AM05 gives VTiO4 (100) [Cmmm] (6.5 Å film) (remark: doubtful: it includes the strain energy of another functional's geometry) a surface formation energy of 0.37 J m-2.
r2SCAN meta-GGA gives NiCo2V [R-3m] (remark: doubtful) a magnetization M of 0.28 μB/atom.
PBE0 gives MgZn3O4 [Cm] (under -2.4% of biaxial strain in the (11-20) plane) a theoretical largest energy gap near the Fermi level of 3.676 eV and a theoretical ε(lowest unoccupied) − ε(highest occupied) of 3.676 eV. As measured, MgZn3O4 (alloy, P63mc) has a band gap of 3.83 eV (film, optical absorption).
PW91 predicts that the (100) surface of TiSi [Cmmm] (14.5 Å film) has a WF of 3.84 eV.
PW91 predicts that a film, in (111) orientation, of cobalt (about 8 Å thick, with Fe for the outermost Co) has an electronic density of states near the Fermi level (within about 0.2 eV) of 1.241 states/eV per atom, a spin polarisation of the electronic states near the Fermi level of -50.35 % and a largest atomic spin magnetic moment of 2.356 μ_B.
SevenNet-0 (machine-learned potential) gives potassium hexafluorobismuthate [P4_2/mcm] an enthalpy of formation of -2.18 eV per atom.
DFT (PBE) gives Si4C3Sn [Cm] an electronic density of states near the Fermi level (within about 0.4 eV) of 0.164 states/eV per atom.
rev-vdW-DF2 gives a phosphorus dopant on a sulfur site in Sn3S2Se4 [P-3m1] (12.5% P) a unit cell dimension a of 3.832 Å, a c lattice constant of 17.69 Å, an average distance from the dopant site to its 3 nearest neighbors of 2.635 Å and a volume change per atom of -0.724 %.
DFT (PBE) predicts that the (11-20) surface of Ba2OS [P3m1] (9.2 Å film) has an electron affinity (EA) of 1.74 eV.
MS2 predicts that gallium arsenide (110) (4.1 Å film) has an electron affinity (EA) of 3.72 eV. Experiment gives it an electron affinity of 4.07 eV (single crystal, (110) face, photoelectric threshold minus gap).
vdW-DF gives a neutral missing carbon atom (site 1 of 2) in W2Nb3C2N3 [P3m1] (40-atom cell, from the pure elements) (remark: doubtful: it includes the strain energy of another functional's geometry) a defect formation enthalpy ΔHf of 3.06 eV.
DFT (PBEsol) gives the (11-20) surface of ZnSiN2 [P3m1] (9.1 Å film) an ionization potential of 5.19 eV.
DFT (PBEsol) predicts that a (111) film of TiCo3 (about 8 Å thick) has an electronic density of states near the Fermi level (within about 0.2 eV) of 1.064 states/eV per atom and a largest atomic spin magnetic moment of 1.296 μ_B.
HSE06 hybrid DFT gives a neutral missing oxygen atom in titanium dioxide-II [Pbcn] (24-atom cell) a theoretical largest energy gap near the Fermi level of 3.239 eV and a theoretical ε(lowest unoccupied) − ε(highest occupied) of 0.757 eV. In experiments on TiO2 (Pbcn), the optical gap is 3.18 eV (nanostructure, roughly, taken as an indirect gap, at an unstated temperature, by EELS and diffuse reflectance, on a nanocrystalline powder).
GFN1-xTB (tight binding) predicts that 2H-molybdenum disulfide [P6_3/mmc] (under +1% of biaxial strain in the (0001) plane) has a theoretical largest energy gap near the Fermi level of 1.493 eV and a theoretical ε(lowest unoccupied) − ε(highest occupied) of 1.493 eV.
DFT-LDA gives the (111) surface of Cs2TeI6 [Fm-3m] (6.7 Å film) (remark: doubtful: it includes the strain energy of another functional's geometry) a surface formation energy of 0.10 J m-2.
DFT (PBEsol) predicts that Ga2InScO6 (10-10) [P-3m1] (8.6 Å film) has a surface formation energy of 1.03 J m-2.
DFT (PBEsol) predicts that a zinc dopant on an aluminum site in AlInO3 [R3c] (1 in 8) has a unit cell dimension a of 5.175 Å, a c lattice constant of 13.47 Å, an average distance from the dopant site to its 6 nearest neighbors of 2.068 Å and a volume change per atom of 1.962 %.
MACE-MPA-0 (machine-learned potential) predicts that hexagonal zinc telluride (11-20) [P6_3mc] (8.7 Å film) has a surface formation energy of 0.16 J m-2. In the lab, ZnTe (F-43m) shows a surface energy of 0.56 J/m² ((110) face, fracture energy, fracture experiments).
DFT (PBEsol) predicts that MnFe2Co2 [C2/m] has a unit cell dimension a of 8.870 Å, a lattice parameter b of 2.784 Å, a c lattice constant of 6.264 Å, a mass density of 8.589 g/cm^3, a ⟨dNN⟩ of 2.417 Å and a lattice parameter β (conventional cell) of 134.7 °.
r2SCAN meta-GGA gives neutral hydrogen at an interstitial site in NiAs-type CuSn [P6_3/mmc] (32-atom cell, Cu-rich) (remark: doubtful: it includes the strain energy of another functional's geometry) a defect formation enthalpy ΔHf of 0.95 eV.
r2SCAN meta-GGA gives ordered Na0.5Li0.5Ca3N [P-6m2] (remark: doubtful: it includes the strain energy of another functional's geometry) an enthalpy of formation of -0.51 eV per atom.
r2SCAN meta-GGA gives a neutral missing phosphorus atom in boron subphosphide [R-3m] (28-atom cell) a total spin moment per cell of 0.999 μ_B and a largest atomic spin magnetic moment of 0.331 μ_B.
DFT (PBE) predicts that NbYN2S (11-20) [P-6m2] (5.5 Å film) has an ionization potential of 5.42 eV.